Compound	Symmetry	Functional	Result	measured
K₅Na₃I₈ (potassium sodium iodide)	R3̄m	r²SCAN+rVV10	nearest neighbours (Na–I) 3.28 Å; nearest neighbours (K–I) 3.40 Å	-
NaNpWO₈S	C2	r²SCAN	magnetic moment 0.00 μB per atom	-
YRh₄P₂ (yttrium rhodium phosphide)	P4₂/mnm	r²SCAN	states at the Fermi level per eV per atom of its element (Y 4d) 0.37; states at the Fermi level per eV per atom of its element (Rh 4d) 0.72; states at the Fermi level per eV per atom of its element (P 3p) 0.27	-
SrIn4Ga2	Cmmm	r²SCAN	electrons per atom (filled shells, Ga 4p) 2.4; band centre from the Fermi level (filled shells, Ga 4p) -3.09 eV	-
Eu-Ga compound EuGa₂	Imma	r²SCAN	volume 21.9 Å³ per atom	volume 22.55 Å³/atom (293 K, diffraction)
Hf-Ag compound Hf₃Ag₅	P4/mmm	r²SCAN	plasma frequency 3.59 eV; rms Fermi velocity 3.87 ×10⁵ m/s; resistivity times mean free path 16.9 ×10⁻¹⁶ Ω m²; lowest plasma frequency 3.58 eV; highest plasma frequency 3.59 eV; resistivity times mean free path along best axis 16.6 ×10⁻¹⁶ Ω m²	-
Sr-Ir-Ga-Sn compound SrIrGaSn	R3m	r²SCAN	width of hyperbolic range 0.00 eV; mean interband ε2 from 800 to 2500 nm 19	-
Na₂BiAuCl₆ (sodium bismuth gold chloride)	P1	r²SCAN+rVV10	theoretical band gap 3.54 eV	-
NiAs-type NiBi	P63/mmc	r²SCAN	formation energy 0.02 eV per atom	formation enthalpy -1.85 kcal/mol, or -0.0401 eV/atom (298 K)
Ti₃ZrCa₄Si₄O₂₀	P1̄	r²SCAN	formation energy -3.35 eV per atom	-
C12H14O16Zn3	P-1	r²SCAN+rVV10	electrons per atom (filled shells, O 2p) 4.8; band centre from the valence band top (filled shells, O 2p) -3.60 eV	-
BaCuCoF₆ (barium copper cobalt fluoride)	C2	HSE06	sizes of the largest moments within atomic spheres (Co) 2.64 μB; sizes of the largest moments within atomic spheres (Cu) 0.83 μB	-